Simulation summary

Q: What does GGA-PBEsol give for a (010)-oriented Ga3Al2As2Sb3 surface [Cm] (6.3 Å thin film)?
A: The ionization energy is 4.9 eV.

Task: estimate the GGA-PBEsol result for a (11-20)-oriented ordered AlP0.5As0.5 surface [P3m1] (5.9 Å thin film).
Answer: ionization energy 5.6 eV

Task: estimate the DFT-LDA result for a (001)-oriented baddeleyite-type TaNO surface (7.6 Å thin film).
Answer: ionization energy 7.2 eV

Q: What does HSE06@PBE give for a (11-20)-oriented ordered Mg0.5Cd0.5S surface [R-3m] (7.6 Å thin film)?
A: The ionization energy is 5.9 eV.

Task: estimate the GGA-PBEsol result for the (100) face of YAP (YAlO3) (5.3 Å thin film).
Answer: ionization energy 5.8 eV

Q: What does GGA-PBE give for a (100)-oriented ordered AlP0.6As0.4 surface [Imm2] (7.9 Å thin film)?
A: The ionization energy is 5.6 eV.

Task: estimate the GGA-PBE result for the (11-20) surface of Hg2PBr [R3m] (8.6 Å film).
Answer: ionization energy 5.3 eV

Q: What does HSE give for a (001)-oriented wolframite-type NiWO4 surface (9.8 Å thin film)?
A: The ionization energy is 7.9 eV.

Q: What does HSE give for a free-standing 2D crystal of rhombohedral SbI3 (2L)?
A: The ionization energy is 6.5 eV.

Task: estimate the GGA-PBEsol result for a sheet of Ga2SeS (remark: doubtful).
Answer: ionization energy 6.0 eV

Task: estimate the GGA-PBEsol result for a (11-20)-oriented wurtzite InN surface [P6_3mc] (10.6 Å thin film).
Answer: ionization energy 5.4 eV

Q: What does GGA-PBEsol give for a (100)-oriented ordered Hf0.5Zr0.5O2 surface [Pmmn] (3.6 Å thin film)?
A: The ionization energy is 6.1 eV.

Task: estimate the HSE06@PBE result for a (100)-oriented Ga2AlP2As surface [I-4m2] (3.9 Å thin film).
Answer: ionization energy 5.9 eV

Experiment gives WS2 (R3m) an ionisation energy of 5.74 eV (film, 1 layer).
Q: What does PBE+D3(BJ) give for a free-standing 2D crystal of WS2 [P6_3/mmc] (4L)?
A: The ionization energy is 5.1 eV.

Task: estimate the optB88-vdW result for a (110)-oriented ordered Ba0.5Sr0.5O surface [P4/mmm] (8.2 Å thin film).
Answer: ionization energy 3.4 eV

Task: estimate the GGA-PBEsol result for a (0001)-oriented quartz-type GeO2 surface (9.5 Å thin film).
Answer: ionization energy 8.3 eV

Q: What does PW91 give for the (0001) surface of Y2O3 [R-3c] (7.6 Å film)?
A: The ionization energy is 4.0 eV.

Task: estimate the HSE result for a free-standing 2D crystal of W2MoS3Se3 (remark: doubtful).
Answer: ionization energy 5.7 eV

Q: What does GGA-PBE give for a (0001) film of Si3N4 (about 7 Å thick, with P for the outermost N)?
A: The ionization energy is 5.8 eV.

When AlSb (F-43m) is measured, the ionisation energy is 5.2 eV.
Task: estimate the PBEsol+D3(BJ) result for the (11-20) surface of wurtzite AlSb [P63mc] (8.7 Å film).
Answer: ionization energy 5.2 eV

Task: estimate the PBE+D3(BJ) result for a free-standing 2D crystal of SnSSe [P3m1] (2L).
Answer: ionization energy 6.3 eV

Q: What does PBE+D3 give for a (0001)-oriented phenacite-type Ge3N4 surface (4.7 Å thin film)?
A: The ionization energy is 5.9 eV.

Task: estimate the HSE result for the (100) surface of ZrGeTe [P4/nmm] (11.6 Å film).
Answer: ionization energy 4.3 eV

Task: estimate the GGA-PBEsol result for a sheet of Si4H (with Br for the outermost H).
Answer: ionization energy 5.3 eV